{"compound": "Zr5Pt3", "space_group": "P-4m2", "measured": "Zr5Pt3 (P63/mcm): Debye temperature = 190 K (from the heat capacity, on a polycrystal)", "method": "HSE06 hybrid DFT", "elastic tensor component C33 [GPa]": 323.0, "elastic tensor component C44 [GPa]": 52.04, "ν_H": 0.329, "longitudinal acoustic velocity (polycrystalline average) [km/s]": 4.595, "transverse sound velocity v_t of the polycrystalline aggregate [km/s]": 2.319, "θ_D from elastic constants [K]": 290.4}
{"compound": "AgCuAl2Te4", "space_group": "I-42m, tetragonal", "method": "GGA-PBEsol", "remark": "without LO-TO splitting", "highest-frequency Γ mode without LO–TO splitting [cm-1]": 336}
{"compound": "MgAl2S4", "space_group": "R-3m, rhombohedral", "measured": "MgAl2S4 (Pnma): band gap = 4.33 eV (single crystal, 13 K, optical absorption)", "method": "evGW0@r2SCAN", "calculated bandgap [eV]": 3.82}
{"compound": "Hf2Zr3TiN6", "space_group": "P-62m, hexagonal", "method": "SevenNet-l3i5 (machine-learned potential)", "minimum optical phonon frequency ω_min at the Γ point (imaginary modes negative) [cm-1]": 132.2}
{"compound": "Ga2BiSb", "space_group": "P-4m2, tetragonal", "method": "TM", "calculated bandgap [eV]": 0.00}
{"compound": "Ga2AlNAs2", "space_group": "P3m1, trigonal", "method": "r2SCAN meta-GGA", "remark": "without LO-TO splitting", "highest-frequency Γ mode without LO–TO splitting [cm-1]": 589}
{"compound": "TiMoPd", "space_group": "P4/nmm, tetragonal", "method": "PET-OMAD-S (machine-learned potential)", "volume per atom [Å3/atom]": 15.1}
{"compound": "MnRh2Ga", "space_group": "Fm-3m", "system": "-0.75% uniaxial strain along [001]", "method": "MACE-MPA-0 (machine-learned potential)", "elastic strain energy [meV/atom]": 0.353, "applied uniaxial stress (σ > 0 for tension) [GPa]": -1.095}
{"compound": "Li4NBr", "space_group": "R-3m", "method": "HSE06 hybrid DFT", "volume per atom [Å3/atom]": 13.5}
{"compound": "L12 MnNi3", "system": "+2% [110] uniaxial strain", "method": "PET-OMat-S (machine-learned potential)", "remark": "without LO-TO splitting", "highest-frequency Γ mode without LO–TO splitting [cm-1]": 285}
{"compound": "Sc2PSb", "space_group": "P4/mmm, tetragonal", "method": "r2SCAN meta-GGA", "remark": "without LO-TO splitting", "highest-frequency Γ mode without LO–TO splitting [cm-1]": 286}
{"compound": "Ti2TaBi", "space_group": "P4/mmm, tetragonal", "method": "HSE12s", "minimum optical phonon frequency ω_min at the Γ point (imaginary modes negative) [cm-1]": 104.4}
{"compound": "Ba3SiSe2S2O", "space_group": "Cm, monoclinic", "method": "r2SCAN meta-GGA", "ω_max(Γ) of the simulation cell [cm-1]": 880.3, "energy of mixing ΔE_mix (reference states: Ba3SiS4O and Ba3SiSe4O, both in space group R3m) [meV/atom]": -4.652}
{"compound": "SrTi2Pt2", "space_group": "I4/mmm, tetragonal", "method": "DFT-LDA", "average DOS within approximately ±0.2 eV of the Fermi level [states/eV per atom]": 0.623}
{"compound": "Cs2CaS2", "space_group": "Ibam", "method": "GGA-PBEsol", "minimum optical phonon frequency ω_min at the Γ point (imaginary modes negative) [cm-1]": 25.81, "mean clamped-ion dielectric constant": 3.667, "zero-frequency electronic refractive index (directional average)": 1.915}
{"compound": "CdGeN2", "space_group": "I-42d, tetragonal", "method": "HSE06 hybrid DFT", "calculated minimum direct band gap [eV]": 2.038}
{"compound": "Au2SiSb", "space_group": "R-3m", "method": "MS-B86bl", "average DOS within approximately ±0.2 eV of the Fermi level [states/eV per atom]": 0.389, "⟨v_F⟩ [10⁵ m/s]": 10.88}
{"compound": "ScRh2Ni", "space_group": "P4/mmm, tetragonal", "method": "GGA-PBEsol", "E_f [eV per atom]": -0.53}
{"compound": "Ru2CoAl3", "space_group": "Cmmm, orthorhombic", "method": "HISS", "θ_D from elastic constants [K]": 620.1}
{"compound": "NaLiZnS2", "space_group": "P3m1", "method": "DFT-LDA", "remark": "doubtful: it includes the strain energy of another functional's geometry", "E_f [eV per atom]": -1.16}
{"compound": "Cs3SO4Br", "space_group": "P-43m, cubic", "method": "GGA-PBEsol", "E_f [eV per atom]": -1.79}
{"compound": "CaRu2Sb2", "space_group": "I4/mmm, tetragonal", "system": "lattice fixed to that of LaRu2Sb2", "method": "HSE06 hybrid DFT", "remark": "without LO-TO splitting", "highest-frequency Γ mode without LO–TO splitting [cm-1]": 258}
{"compound": "TiIr5P", "space_group": "P4/mmm, tetragonal", "system": "lattice fixed to that of TiPt5P", "method": "mBEEF", "calculated bandgap [eV]": 0.00}
{"compound": "BaSrMg", "space_group": "Imma", "system": "on the lattice of BaCaMg", "method": "GGA-PBEsol", "average DOS within approximately ±0.2 eV of the Fermi level [states/eV per atom]": 1.351, "orientationally averaged unscreened plasma frequency [eV]": 2.465, "direction-averaged resistivity scaling figure of merit (ρ_0λ) [10⁻¹⁶ Ω m²]": 22.44}
{"compound": "La3Al", "space_group": "I4/mmm, tetragonal", "method": "GGA-PBEsol", "volume per atom [Å3/atom]": 28.7}
{"compound": "CoPtSe4", "space_group": "P2/m, monoclinic", "method": "r2SCAN+rVV10", "remark": "without LO-TO splitting", "highest-frequency Γ mode without LO–TO splitting [cm-1]": 284}
{"compound": "Sn4HgPbS2Te4", "space_group": "Cm, monoclinic", "method": "GGA-PBEsol", "remark": "without LO-TO splitting", "highest-frequency Γ mode without LO–TO splitting [cm-1]": 219}
{"compound": "Pt2Cu3Al3", "space_group": "P-62m, hexagonal", "method": "GGA-PBEsol", "remark": "without LO-TO splitting", "highest-frequency Γ mode without LO–TO splitting [cm-1]": 395}
{"compound": "Ir6Cu3MgZn2", "space_group": "Cmm2, orthorhombic", "method": "r2SCAN meta-GGA", "volume per atom [Å3/atom]": 13.7}
{"compound": "PbRuTeO6", "space_group": "P312, trigonal", "system": "(0001) biaxial strain, ε = +1%", "method": "DFT-LDA", "net magnetic moment μ [μB/atom]": 0.22}
{"compound": "YTeBr", "space_group": "Pmmn, orthorhombic", "system": "(001) biaxial strain, ε = +2%", "method": "DFT-LDA", "minimum optical phonon frequency ω_min at the Γ point (imaginary modes negative) [cm-1]": 44.81}
{"compound": "TiRuAl2", "space_group": "F-43m, cubic", "system": "(001) biaxial strain, ε = +1.2%", "method": "PBE0", "calculated bandgap [eV]": 1.56}